DFT results

## Lu2Cu2In intermetallic (P4/mbm, #127)
DFT-r2SCAN results
volume: 19.7 Å³/atom

## calcium platinum oxide (Ca2Pt3O8) (R-3m, #166)
DFT-r2SCAN results
volume: 13.2 Å³/atom
measured: volume 13.13 Å³/atom (diffraction)

## wurtzite MgTe
r²SCAN+rVV10 results
volume: 33.4 Å³/atom
measured: volume 33.00 Å³/atom (diffraction)

## DyAsTe (Pnma, #62)
vdW-DF-cx results
volume: 24.4 Å³/atom
measured: volume 24.71 Å³/atom (153 K, diffraction)

## Li2CdGeO4 (Pmn21)
DFT-r2SCAN results
volume: 11.7 Å³/atom
measured: volume 11.65 Å³/atom (diffraction)

## Ru3Rh7 intermetallic (P-6m2, #187)
DFT-r2SCAN results
volume: 13.7 Å³/atom

## Pb4Bi intermetallic (R-3m, #166)
optB86b-vdW results
volume: 31.0 Å³/atom

## SrPrIr4 (F-43m)
DFT-r2SCAN results
volume: 18.9 Å³/atom

## LiBO2 (I-42d, #122)
DFT-r2SCAN results
volume: 7.1 Å³/atom
measured: LiBO2 (P21/c): volume 9.26 Å³/atom (diffraction)

## Ta3W2Os intermetallic (Cmmm, #65)
DFT-r2SCAN results
volume: 16.5 Å³/atom

## Li2EuGeS4 (I-42m)
DFT-r2SCAN results
volume: 20.6 Å³/atom

## lithium titanium nitride (LiTi4N5) (I4/m, #87)
DFT-PBEsol results
volume: 9.1 Å³/atom

## magnesium zirconium oxide (MgZrO3) (R3c, #161)
r²SCAN+rVV10 results
volume: 11.4 Å³/atom

## AlV4C3 MAX phase (P6_3/mmc, #194)
DFT-r2SCAN results
volume: 10.4 Å³/atom

## Rh6Sn3B2Bi2 (P-62m, #189)
DFT-r2SCAN results
volume: 16.9 Å³/atom

## Sr4Fe3O10 (I4/mmm)
r²SCAN+U results
volume: 12.1 Å³/atom